Computed values

* ordered Ge0.5Si0.5O2 (C222_1, #20), uniaxial [001] strain of +2%: DFT-PBEsol lattice parameter a 7.071 Å, lattice parameter b 7.074 Å, c-axis lattice parameter 7.154 Å, crystallographic density Dx 3.057 g/cm³, mean NN distance 1.649 Å, shortest center-to-vertex distance in the O coordination polyhedron 1.630 Å
* Si2GeO6 (C222), -2% biaxial strain in the (001) plane: DFT (LDA) (remark: doubtful) reciprocal of the direction-averaged inverse hole effective mass 2.337 m_0
* Zr3InN4 (Pm-3m): DFT-PBEsol DOS near EF (about ±0.2 eV) 0.301 states/eV per atom
* wurtzite mercury telluride, lattice parameters set to CdTe values: DFT-PBEsol (remark: doubtful) VRH shear modulus G 12.34 GPa, Hill-averaged Young's modulus 33.91 GPa, stiffness matrix element C11 61.83 GPa, stiffness matrix element C12 40.68 GPa, stiffness matrix element C13 30.60 GPa, stiffness matrix element C33 75.63 GPa; vs experiment: unstrained HgTe (F-43m): shear modulus 14.7 GPa, Young's modulus 39.4 GPa (290 K, Hill average from single-crystal stiffnesses)
* Ni (Fm-3m): revPBE average volume per atom 11.1 Å³ per atom; vs experiment: volume 10.94 Å³/atom (diffraction)
* 2H-aluminum phosphide: PBE0 calculated smallest direct gap 3.971 eV; vs experiment: AlP (F-43m): smallest direct gap 3.6 eV (298 K, at zone centre)
* rock-salt barium telluride: DFT-PBE average volume per atom 44.3 Å³ per atom; vs experiment: volume 42.62 Å³/atom (diffraction)
* CuNiSn (I4/mmm): WC+SOC DOS near EF (about ±0.2 eV) 0.439 states/eV per atom
* ordered AgGaSe0.5Te1.5 (Fmm2, #42): MACE-MPA-0 (machine-learned potential) E_form -0.14 eV per atom
* Ga4P3As (Amm2): DFT-PBEsol (remark: doubtful) mean clamped-ion dielectric constant 11.28, orientationally averaged refractive index in the long-wavelength limit 3.358
* molybdenum tetraboride (Immm, #71), (001) plane strained biaxially by -1%: DFT (r2SCAN) calculated band gap Eg 0.00 eV
* KSbSe2 (P2/c, #13), (100) plane strained biaxially by -1.5%: DFT-PBE lowest optical phonon frequency at Γ (imaginary shown as negative) 25.72 cm^-1
* MgZr2N3Cl (P4/mmm, #123): AM05 E_form -1.65 eV per atom
* Nb3MoCo12 (P4/mmm, #123): DFT (r2SCAN) (remark: doubtful: it includes the strain energy of another functional's geometry) E_form 0.04 eV per atom
* Cd2Hg2S3Se (R3m): r2SCAN+rVV10 (remark: doubtful: the gap is so narrow that the bands may be inverted) electron band mass 0.04 m_0
* Pb3S2Se (Immm, #71), uniaxial [100] strain of +0.75%: DFT-PBEsol (remark: without LO-TO splitting) highest-frequency Γ mode without LO–TO splitting 202 cm^-1